Calculated properties

1. Mn1 Na1 O4 V1 in Cmcm: r2SCAN+U energy above the convex hull of competing phases -11 meV atom⁻¹
2. Cs1 Cu1 O2 in Cmcm, nonmagnetic calculation: r²SCAN V/N 21.9 Å^3/atom [experiment: Cs1 Cu1 O2 (Cmcm): volume = 21.59 Å³/atom (diffraction)]